Calculated properties

B2 RhGa by GGA-PBE => average volume per atom 14.0 Å³/atom [measured: volume = 13.55 Å³/atom (diffraction)]
IrO2F2 in P21/c by r2SCAN+rVV10 => average volume per atom 11.5 Å³/atom
TlSnSbSe3 in P-1 by r2SCAN+rVV10 => average volume per atom 27.6 Å³/atom
Ba2Be2O3Te in R32 by GGA-PBE => average volume per atom 21.6 Å³/atom
intermetallic RbSrBi in P4/nmm by r2SCAN+rVV10 => average volume per atom 46.9 Å³/atom
intermetallic MgZrPt2 in P4/mmm by r2SCAN meta-GGA => average volume per atom 17.5 Å³/atom
cobalt aluminum vanadium oxide Co2Al3V5O20 in Cmcm by r2SCANh => average volume per atom 10.6 Å³/atom
Li2OsTaO6 in R3 by r2SCAN meta-GGA => average volume per atom 10.2 Å³/atom
lead selenide PbSe in P63/mmc by r2SCAN+rVV10 => average volume per atom 29.1 Å³/atom [measured: PbSe (Fm-3m): volume = 28.45 Å³/atom (120 K, diffraction)]
zirconium vanadium nitride ZrV4N5 in R-3m by GGA-PBE => average volume per atom 9.4 Å³/atom
Co5Pd13Sn2 in P4/mmm by GGA-PBE => average volume per atom 14.9 Å³/atom
MoO2Cl2 in Fmm2 by vdW-DF3-opt2 => average volume per atom 20.7 Å³/atom
Tl6InAs3 in P-1, no spin by r2SCAN+rVV10 => average volume per atom 28.5 Å³/atom
intermetallic Y8Th3Co6Cd2 in Cm by r2SCAN meta-GGA => average volume per atom 24.1 Å³/atom
KMnScF6 in P4/nmm by r2SCAN+U => average volume per atom 15.6 Å³/atom
AuPO4 in C2/c by HSE06 hybrid DFT => average volume per atom 14.7 Å³/atom
Cs2Rb2OBr2 in I4/mmm by r2SCAN+rVV10 => average volume per atom 37.6 Å³/atom
Mn(OH)3 in Cc by r2SCAN+U+rVV10 => average volume per atom 7.4 Å³/atom
Fe2(BO3)(CO3) in R32 by r2SCAN meta-GGA => average volume per atom 9.3 Å³/atom
PtF4 in Fdd2 by r2SCAN+rVV10 => average volume per atom 12.3 Å³/atom [measured: volume = 12.71 Å³/atom (293 K, diffraction)]
Li3B13N14 in P21 by r2SCANh => average volume per atom 9.8 Å³/atom
vacancy-ordered double perovskite Rb2TeBr6 in Fm-3m by r2SCAN meta-GGA => average volume per atom 35.7 Å³/atom
TaSe3 in P21/m by r2SCAN+rVV10 => average volume per atom 21.8 Å³/atom
tantalum nickel boride TaNiB in P-62m by GGA-PBE => average volume per atom 11.1 Å³/atom